DFT results

crystal & symmetry & experimental value & method & remark & cell volume per atom [Å³ per atom] \\
\hline
CoSn2 & I4/mcm & volume = 18.42 Å³/atom (diffraction) & GGA-PBE & - & 18.6 \\
cubic NaIn & Pm$\bar{3}$m & NaIn (Fd-3m): volume = 24.63 Å³/atom (diffraction) & PET-OMat-S (machine-learned potential) & - & 27.0 \\
orthorhombic ordered SnS$_{1.5}$Se$_{0.5}$ & Ima2 & - & GGA-PBE & - & 25.3 \\
Na4SSe & P4/mmm & - & SevenNet-l3i5 (machine-learned potential) & - & 25.2 \\
cubic ordered Mg$_{0.75}$Cd$_{0.25}$O & Pm$\bar{3}$m & - & MACE-MPA-0 (machine-learned potential) & - & 11.0 \\
orthorhombic Hg4 S2 Se1 Te1 & Pmm2 & - & Stillinger-Weber (force field) & - & 27.8 \\
monoclinic Pb$_4$Hf$_3$ZrS$_{12}$ & Pm & - & PET-OMAD-S+D3(BJ) (machine-learned potential) & - & 21.3 \\
rhombohedral ordered GeTe$_{0.75}$Se$_{0.25}$ & R3m & - & GGA-PBEsol & - & 26.4 \\
HfGeZrTiO8 & P2 & - & SevenNet-l3i5 (machine-learned potential) & - & 12.9 \\
monoclinic BiSb$_3$Se$_2$Te$_4$ & Cm & - & PBE+D3(BJ) & - & 30.0 \\
AgCuS & Cmcm & volume = 18.00 Å³/atom (diffraction) & MACE-MPA-0 (machine-learned potential) & doubtful: it relaxed to a cell whose proportions differ from the given one's by over 8% & 19.6 \\
hexagonal LaBr3 & P63/m & volume = 30.98 Å³/atom (diffraction) & GGA-PBEsol & - & 30.3 \\
SnGeSi6O16 & Fmmm & - & GGA-PBE & - & 8.8 \\
monoclinic MgCd$_2$O$_3$ & Cm & - & r²SCAN & - & 14.7 \\
rhombohedral Co$_2$TiSnO$_6$ & R3 & - & GGA-PBEsol & - & 10.6 \\
ilmenite cobalt titanate & - & volume = 10.31 Å³/atom (diffraction) & GGA-PBE & - & 10.3 \\